{"compound": "ScTa2Ga4", "space_group": "I4/mmm", "method": "rev-vdW-DF2", "density of states within about 0.2 eV of the Fermi level [states/eV per atom]": 0.395}
{"compound": "RTP (RbTiPO5)", "system": "at 5 gigapascals", "expt.": "RbTiPO5 (Pna21) at ambient pressure: volume = 14.00 Å³/atom (diffraction)", "method": "PBEsol", "volume [Å³ per atom]": 13}
{"compound": "Ta2W4Mo", "space_group": "R-3m, rhombohedral", "system": "ε_[0001] = -2.4%, uniaxial", "method": "r2SCAN", "density of states within about 0.2 eV of the Fermi level [states/eV per atom]": 0.384, "energy relative to the unstrained cell [meV/atom]": 8.143, "uniaxial stress, positive in tension [GPa]": -7.075}
{"compound": "CsSr2BiO5", "space_group": "Immm, orthorhombic", "method": "HSE06", "density [g/cm³]": 6.258, "mean distance to the nearest neighbour [Å]": 2.302, "lattice constant a [Å]": 4.271, "lattice constant b [Å]": 6.458, "lattice constant c [Å]": 11.49, "mean distance from the Cs site to its 10 nearest neighbours [Å]": 3.233}
{"compound": "Ru3Co2Ni5", "space_group": "R-3m, rhombohedral", "method": "MACE-MPA-0 (machine-learned potential)", "volume [Å³ per atom]": 12}
{"compound": "ordered Y2LiIn0.5Ga0.5", "space_group": "R-3m, rhombohedral", "method": "PET-OMat-S (machine-learned potential)", "bulk modulus [GPa]": 48}
{"compound": "TiMnPd6", "space_group": "P4/mmm, tetragonal", "method": "PBEsol", "formation energy [eV per atom]": -0.4}
{"compound": "W3VS2Se4Te2", "space_group": "P3m1", "method": "rev-vdW-DF2", "formation energy [eV per atom]": -0.5}
{"compound": "In2GaSe2S", "space_group": "P3m1, trigonal", "system": "at 1 gigapascals", "method": "rev-vdW-DF2", "mean electron effective mass [electron masses]": 0.07}
{"compound": "CaC4O4", "space_group": "I41/amd, tetragonal", "method": "SCAN", "remark": "doubtful: it includes the strain energy of another functional's geometry", "formation energy [eV per atom]": -1.3}
{"compound": "HfO2", "space_group": "Pmn21, orthorhombic", "system": "+2.25% shear deformation between [100] and [010]", "method": "HSE06", "mean electron effective mass [electron masses]": 1.04}
{"compound": "Zn3V2O8", "space_group": "R-3m", "system": "+1% biaxial strain in the (0001) plane", "expt.": "unstrained Zn3V2O8 (Cmce): band gap = 2.96 eV (powder, UV-vis absorption edge with integrating sphere)", "method": "HSE06", "calculated band gap [eV]": 4.5}
{"compound": "W5Al", "space_group": "C2/m", "method": "PBEsol", "volume [Å³ per atom]": 16}
{"compound": "V2Si", "space_group": "I4/mcm, tetragonal", "method": "r2SCAN", "density of states within about 0.2 eV of the Fermi level [states/eV per atom]": 1.017}
{"compound": "AgCu2AsSe4", "space_group": "I-42m, tetragonal", "system": "in the AgCu2SbSe4 lattice", "method": "SevenNet-l3i5 (machine-learned potential)", "bulk modulus [GPa]": 42}
{"compound": "Y3PdNiCuSi3", "space_group": "P-6, hexagonal", "system": "+2.4% biaxial strain parallel to (0001), zero out-of-plane strain", "method": "CHGNet 0.3.0 (machine-learned potential)", "energy relative to the unstrained cell [meV/atom]": 9.121, "mean in-plane stress, positive in tension [GPa]": 3.179}
{"compound": "TaWMo2S8", "space_group": "Cm, monoclinic", "method": "r²SCAN+D3(BJ)", "shortest distance from Ta to its first shell of neighbours [Å]": 2.430, "longest distance from Ta to its first shell of neighbours [Å]": 2.443}
{"compound": "V4W", "space_group": "R-3m, rhombohedral", "system": "at 1.5 gigapascals", "method": "PBEsol", "density of states within about 0.2 eV of the Fermi level [states/eV per atom]": 1.381}
{"compound": "ordered Hf2Fe2CuRhAl0.5In1.5", "space_group": "Fmm2, orthorhombic", "system": "biaxially strained by -1% in the (001) plane", "method": "r2SCAN", "net magnetic moment [μB per atom]": 0.2}
{"compound": "YAlO3", "space_group": "Pnma, orthorhombic", "system": "biaxially strained by +1% in the (100) plane", "method": "LAK", "hole mass (harmonic mean over directions) [m_e]": 1.089}
{"compound": "W2Co3Ag3", "space_group": "Amm2, orthorhombic", "system": "+1.5% shear deformation between [100] and [001]", "method": "r2SCAN", "density of states within about 0.2 eV of the Fermi level [states/eV per atom]": 0.967, "energy relative to the unstrained cell [meV/atom]": 0.505, "shear stress [GPa]": 0.771}
{"compound": "RbSnBi", "space_group": "P63mc, hexagonal", "method": "LDA", "elastic constant C44 [GPa]": 13.63, "Poisson's ratio (Hill average)": 0.272, "longitudinal speed of sound in a polycrystal [km/s]": 2.589, "transverse speed of sound in a polycrystal [km/s]": 1.449, "elastic Debye temperature [K]": 142.4}
{"compound": "TiCrIr6", "space_group": "P-6m2, hexagonal", "method": "PBEsol", "lowest optical phonon at the zone centre (negative if imaginary) [cm⁻¹]": 90.74}
{"compound": "MnTiF6", "space_group": "R-3", "expt.": "MnTiF6 (VF3 type, R-3c): density = 3.09 g/cm³ (powder, X-ray density)", "method": "PBEsol", "density [g/cm³]": 3.097, "mean distance to the nearest neighbour [Å]": 1.901, "lattice constant a [Å]": 5.424, "lattice constant c [Å]": 13.69, "mean distance from the Ti site to its 6 nearest neighbours [Å]": 1.876}